1. CuAg7 in Fm-3m: MACE-MPA-0 (machine-learned potential) minimum optical phonon frequency ω_min at the Γ point (imaginary modes negative) 49.43 cm-1
2. Pu in Fddd: LDA density of states within about 0.2 eV of the Fermi energy 2.083 states/eV per atom, mean carrier speed at the Fermi energy 2.486 10⁵ m/s
3. GdSb2 in P4/nmm: PET-OMat-S (machine-learned potential) volume 28.4 A^3/atom
4. TiZrHf6N2 in P4/mmm, P4/mmm order with 33% unlike pairs: HSE03 (remark: doubtful: it includes the strain energy of another functional's geometry) total-energy difference E − E(ordered Fm-3m) -9.151 meV atom⁻¹
5. C8H7Cl4N2O2 in P21/m, at 3 GPa: HSE06+D3(BJ) volume 10.4 A^3/atom [experimental value: C8H7Cl4N2O2 (P21/m) at ambient pressure: volume 11.99 Å³/atom (100 K, diffraction)]
6. Al2Mo5C2N in R-3m: r2SCAN ρ_calc 7.495 g cm⁻³, average nearest-neighbor distance 2.248 angstrom, lattice parameter a 2.995 angstrom, unit cell dimension c 48.93 angstrom, average distance from the Mo site to its first coordination shell 2.134 angstrom
7. cubic perovskite SrNbO3 in Pm-3m: r2SCAN density of states within about 0.2 eV of the Fermi energy 0.244 states/eV per atom
8. Pd5Bi in Cmme: r2SCAN lattice parameter a 5.732 angstrom, b-axis length 7.895 angstrom, unit cell dimension c 8.686 angstrom, ρ_calc 12.52 g cm⁻³, average nearest-neighbor distance 2.805 angstrom, minimum distance from Pd to its nearest neighbors 2.786 angstrom
9. Cu2SiSTe2 in I4mm: PBEsol (remark: doubtful) density of states within about 0.2 eV of the Fermi energy 0.338 states/eV per atom
10. RbBrF6 in R-3m, on the lattice of CsBrF6: HSE06 calculated band-gap energy 5.12 eV
11. NiK2Cl5 in I4mm, on the lattice of Rb2NiCl5: LDA (remark: doubtful: the gap is so narrow that the bands may be crossed or inverted) calculated band-gap energy 0.12 eV
12. GaInB2P4 in P1: r2SCAN formation energy -0.13 eV atom⁻¹
13. LaAsO3 in R3m: PBEsol0+SOC minimum optical phonon frequency ω_min at the Γ point (imaginary modes negative) 119.8 cm-1
14. Pd6BiAs in R-3m: r2SCAN lattice parameter a 4.544 angstrom, unit cell dimension c 22.02 angstrom, ρ_calc 11.67 g cm⁻³, average nearest-neighbor distance 2.632 angstrom, minimum distance from As to its nearest neighbors 2.471 angstrom, maximum distance from As to its first-shell neighbors 2.720 angstrom
15. PtUP2 in P4/nmm: PBEsol density of states within about 0.2 eV of the Fermi energy 1.188 states/eV per atom, spin polarization near EF 52.44 %, isotropic shear modulus μ (Hill approximation) 56.40 GPa, Young's modulus E in the Hill approximation 152.0 GPa, C11 237.6 GPa, C12 194.9 GPa
16. HfAg2S2Se in C2/m, +2% uniaxial strain along [010], other dimensions held: r2SCAN hole effective mass (harmonic mean over directions) 0.727 m_0, strain-induced change in total energy 2.308 meV atom⁻¹, uniaxial stress (tension positive) 1.701 GPa